Calculated properties

PtCr₇N₁₆ in Amm2 / r2SCAN / formation energy from the elements: -0.09 eV per atom
Te₂O₅ in P2₁ / r2SCAN / formation energy from the elements: -1.03 eV per atom
MnGa₂F₆ in Imma / r2SCAN+U / formation energy from the elements: -2.62 eV per atom
CsGaS₃ in P2₁/c / r2SCAN / formation energy from the elements: -1.00 eV per atom
SbTe₂F₆ in P-1 / r2SCAN+rVV10 / formation energy from the elements: -2.01 eV per atom
pyrochlore Y2Hf2O7 in Fd-3m / r2SCAN+rVV10 / formation energy from the elements: -3.89 eV per atom
FeAl₃ in P4₂/mnm / r2SCAN / formation energy from the elements: -0.21 eV per atom; vs measured: FeAl3 (C2/m): formation enthalpy = -105 kJ/mol (298 K)
TlBi2Te4 in R-3m / r2SCAN+rVV10 / formation energy from the elements: -0.24 eV per atom
Ba₃MgTaNbO₉ in P3m1 / r2SCAN / formation energy from the elements: -3.26 eV per atom
SrWN3 in C2/c / r2SCAN / formation energy from the elements: -0.63 eV per atom
β-Nb₂N / r2SCAN / formation energy from the elements: -1.05 eV per atom; vs measured: formation enthalpy = -255.6 kJ/mol, or -0.8832 eV/atom (298.15 K, combustion bomb calorimetry)
GdFe₂Si₂ in I4/mmm / r2SCAN / formation energy from the elements: -0.55 eV per atom
Pd3Tl2P in Cmcm / r2SCAN / formation energy from the elements: -0.34 eV per atom
Ag₄In in Pnma / r2SCAN / formation energy from the elements: -0.03 eV per atom
MgCd2Te3 in Cc / r2SCANh / formation energy from the elements: -0.78 eV per atom
Y8Si6BPO28 in Cm, no spin / r2SCAN0 / formation energy from the elements: -3.48 eV per atom
Zr5Sn4 in P63/mcm / r2SCAN / formation energy from the elements: -0.65 eV per atom
Sm₂OSe₂ in P2₁/c / r2SCAN+rVV10 / formation energy from the elements: -2.81 eV per atom
α-PbO / vdW-DF-cx / formation energy from the elements: -1.14 eV per atom; vs measured: formation enthalpy = -219 kJ/mol (α, tetragonal)
SrIr2Ge2 in I4/mmm / r2SCAN+rVV10 / formation energy from the elements: -0.72 eV per atom
ordered CuIn₀.₅Ga₀.₅Se₂ in I-42m / r2SCAN / formation energy from the elements: -0.56 eV per atom
La16YNi7Ir8O48 in P-1 / r2SCAN+U / formation energy from the elements: -2.56 eV per atom
Ta₂Te₃ in C2/m / r2SCAN+D4 / formation energy from the elements: -0.42 eV per atom
ordered In₀.₈₇₅Al₀.₁₂₅Sb₃S₆ in Cm / HSE06+D3 / formation energy from the elements: -0.32 eV per atom